Computed values

Calculations on Cd2BeTe3 (P3m1, no. 156) with AM05 (remark: doubtful: it includes the strain energy of another functional's geometry) yield an E_f of -0.3 eV/atom.
Calculations on L12 MgAg3 with PBEsol yield an E_f of -0.2 eV/atom.
Calculations on bismuth selenide iodide (BiSeI) (C2/m, no. 12) with r2SCAN+D4 (remark: doubtful: it includes the strain energy of another functional's geometry) yield an E_f of -0.6 eV/atom. In the lab, BiSeI (Pnma) shows a formation enthalpy of -0.3538 eV/atom (powder, 298 K, EMF with an ionic-liquid electrolyte).
With r²SCAN, we obtain for TlRbSb2S4 (C2, no. 5) an E_f of -0.6 eV/atom.
With r²SCAN, we obtain for Sc3As2S (P-3m1, no. 164) an E_f of -1.8 eV/atom.
Calculations on HgRb2GeSe4 (I-42m, no. 121) with r2SCAN+SOC yield an E_f of -0.8 eV/atom.
With r2SCAN+D3(BJ), we obtain for BiYOS2 (Ima2, no. 46) (remark: doubtful: it includes the strain energy of another functional's geometry) an E_f of -1.9 eV/atom.
With PET-OMAD-S (machine-learned potential), we obtain for caesium silver bismuth chloride double perovskite (Fm-3m, no. 225) an E_f of -1.4 eV/atom.
With HSE06, we obtain for SnGe2Pb5 (R3m, no. 160) (remark: doubtful: it includes the strain energy of another functional's geometry) an E_f of 0.2 eV/atom.
Calculations on Rb2YScSe4 (P2/m) with PBEsol yield an E_f of -1.7 eV/atom.
With vdW-DF2, we obtain for Ba2AuP (Fm-3m) an E_f of -1.1 eV/atom.
Calculations on KHCl2 (I4/mcm) with r2SCAN-L yield an E_f of -1.4 eV/atom.